revPBE gives NaAuSe [P4/nmm] an average volume per atom of 23 Å3/atom.

LDA predicts that Pb₃CGe₂ [P3m1] has a computed VBM–CBM gap of 0.0 eV.

GGA-PBE predicts that La2CoAlO6 [P4/mmm] (+2% biaxial strain in the (100) plane, other dimensions held) has a computed VBM–CBM gap of 0.0 eV.

r²SCAN predicts that CaLaFeTiO₆ [F4̄3m] has a net spin moment of 0.5 μB per atom.

PBE+U predicts that GdIr₄Cu₂Zn₆ [Immm] has an a-axis lattice constant of 5.567 angstrom, a b of 8.494 angstrom and a lattice parameter c of 8.625 angstrom.

GGA-PBE predicts that a nanosheet of Hf₃SnS₈ (in the SnPt₃S₈ lattice) (remark: doubtful: the gap is so narrow that the bands may be crossed or inverted) has a computed lowest direct band-gap energy E_dir of 0.120 eV.

SCAN predicts that rutile MoO₂ [P4₂/mnm] has a computed VBM–CBM gap of 0.0 eV.

LDA gives Ti₃CN₂ [P3̄m1] (ε_biax = +1% in the (0001) plane) a density of states N(E) averaged over approximately E_F ± 0.2 eV of 0.379 states/eV per atom, an E_strained − E_unstrained of 3.382 meV atom⁻¹ and an average in-plane normal stress (+ tensile, − compressive) of 6.093 GPa.

Experiment gives unstrained AlAs (zinc blende, F-43m) a highest zone-centre phonon of 363 cm⁻¹ (Raman). GFN1-xTB (tight binding) predicts that wurtzite AlAs [P63mc] (on the lattice of GaAs) (remark: without LO-TO splitting) has a highest optical phonon frequency at Γ of 294 cm^-1.

Experiment gives SrTiO3 (Pm-3m) an electronic permittivity of 6.2 (square of refractive index). Experiment gives SrTiO3 (cubic, Pm-3m) a refractive index of 2.41 (mean index). GGA-PBE predicts that tetragonal SrTiO₃ [I4/mcm] has an average electronic part of the relative permittivity of 6.348 and a n_avg (long-wavelength limit, mean over directions) of 2.519.

PET-OMat-S (machine-learned potential) gives K2MnCoF6 [P4/mmm] (remark: not the ground state; without LO-TO splitting) a highest optical phonon frequency at Γ of 433 cm^-1.

Experiment gives SnO2 (P42/mnm) an electron mass of 0.3 m_e (density-of-states). GGA-PBEsol gives SnO2 [P6222] an electron band mass of 0.36 m₀.

PET-OMat-S (machine-learned potential) predicts that NiPt₃GeSi₃ [Pm] (ε_biax = -2.4% in the (010) plane) has an E_strained − E_unstrained of 9.922 meV atom⁻¹ and an average in-plane normal stress (+ tensile, − compressive) of -4.509 GPa.

Measurements on Ag (Fm-3m) find a volume of 16.87 Å³/atom (diffraction). GGA-PBEsol predicts that fcc Ag has an average volume per atom of 17 Å3/atom.

PBE0@PBE predicts that LaYO₃ [P3̄m1] (ε_biax = -1.5% in the (0001) plane) has a computed VBM–CBM gap of 6.6 eV.

LDA predicts that ordered Zr₀.₇₅Ti₀.₂₅Se₂ [Pmm2] has an average volume per atom of 22 Å3/atom.

r²SCAN predicts that ZrTe₂ [P3̄m1] (ε_biax = +0.75% in the (0001) plane) has a density of states N(E) averaged over approximately E_F ± 0.2 eV of 0.260 states/eV per atom and an average electron speed at the Fermi level of 4.892 10⁵ m/s.

MACE-MPA-0+D3(BJ) (machine-learned potential) gives LaAsIn2O6 [P-3m1] a K_0 of 119 GPa.

PBE+D3(BJ) gives TaReSe4 [P-6m2] a density of states N(E) averaged over approximately E_F ± 0.2 eV of 0.761 states/eV per atom.

HSE06@PBE gives GeSi₂ [P3̄m1] (ε_biax = -2% in the (0001) plane) a computed lowest direct band-gap energy E_dir of 2.229 eV.

GGA-PBEsol gives RuIrCu₆Al₈ [Cmmm] a computed VBM–CBM gap of 0.0 eV.

GGA-PBE gives ordered HfNiGe₀.₅Si₁.₅ [Pm] (+1% axial strain in the [100] direction) an a-axis lattice constant of 5.583 angstrom, a b of 3.682 angstrom, a lattice parameter c of 6.403 angstrom, a crystallographic density D_x of 7.962 g/cm3, an average nearest-neighbour interatomic distance of 2.435 angstrom and a minimum first-shell distance around Si of 2.301 angstrom.

GGA-PBEsol gives InAl₂P₃ [P3m1] a K_0 of 79 GPa.

GGA-PBEsol gives ordered PtGe₀.₅Si₀.₅ [Pmc2₁] (+2.4% axial strain in the [001] direction) a density of states N(E) averaged over approximately E_F ± 0.2 eV of 0.238 states/eV per atom, an E_strained − E_unstrained of 4.215 meV atom⁻¹ and a longitudinal stress in uniaxial tension (+) or compression (−) of 3.492 GPa.